Computed values

Calculations on LaHg2 (P6/mmm, #191) (lattice fixed to that of LaGa2) with DFT (LDA) yield a minimum optical phonon frequency ω_min at the Γ point (imaginary modes negative) of -88.73 cm⁻¹.
Calculations on LaBiIn2O6 (P-3m1, #164) (-2.4% isotropic strain within the (0001) plane) with PET-OMat-S (machine-learned potential) yield an atomic volume of 15.6 A^3/atom.
Calculations on NaCl-type SnTe (uniaxial strain ε = +2.4% along [110]) with DFT-PBEsol yield an atomic volume of 31.4 A^3/atom. As measured, unstrained SnTe (Fm-3m) has a volume of 31.45 Å³/atom (diffraction).
Calculations on Ta2SnS6 (C2/m, #12) with DFT (LDA) yield a near-Fermi-level density of states (DOS, window half-width ≈ 0.2 eV) of 0.229 states/eV per atom.
Calculations on ordered Ga0.25Al0.75As (Amm2, #38) (+2.4% isotropic strain within the (100) plane) with GFN1-xTB (tight binding) yield an energy relative to the unstrained structure of 9.196 meV per atom and a mean in-plane stress (negative in compression) of 2.709 GPa.
With PW91, we obtain for L10 NiFe a net magnetization of 1.63 μB/atom. As measured, Fe0.5Ni0.5 (alloy, Fm-3m) has a saturation moment per atom of 1.56 μB (single crystal, 300 K, disordered, volume magnetization).
With DFT-PBEsol, we obtain for HfTi3O8 (C222) (-1.5% biaxial strain in the (100) plane) an atomic volume of 11.9 A^3/atom.
With rigid-ion Morse (force field), we obtain for MnZnTi2O6 (R3, #146) a GH of 70.45 GPa, a Hill-averaged Young's modulus of 183.0 GPa, a second-order elastic constant C11 of 310.7 GPa, a second-order elastic constant C12 of 121.7 GPa, a second-order elastic constant C13 of 71.69 GPa and a second-order elastic constant C33 of 239.1 GPa.
With DFT-r2SCAN, we obtain for ordered Ir2Ge0.5Si0.5 (P-6m2, #187) a calculated band gap Eg of 0.00 eV.
With r2SCAN+rVV10, we obtain for B8 AlP (at 2 GPa, starting from the NiAs-type structure) a near-Fermi-level density of states (DOS, window half-width ≈ 0.2 eV) of 0.109 states/eV per atom and a ΔH relative to P63/mmc of -392.8 meV per atom.
With DFT-PBEsol, we obtain for rock-salt LaSb (Fm-3m) (+1% biaxial strain in the (001) plane) (remark: without LO-TO splitting) an ω_max(Γ) of 135 cm⁻¹.
Calculations on Ba2SrTi3O9 (Cmmm, #65) (uniaxial strain ε = -0.8% along [100]) with DFT-PBEsol (remark: doubtful: the result may have an error that comes from the set-up or the analysis) yield a CBM effective mass of 0.57 m0.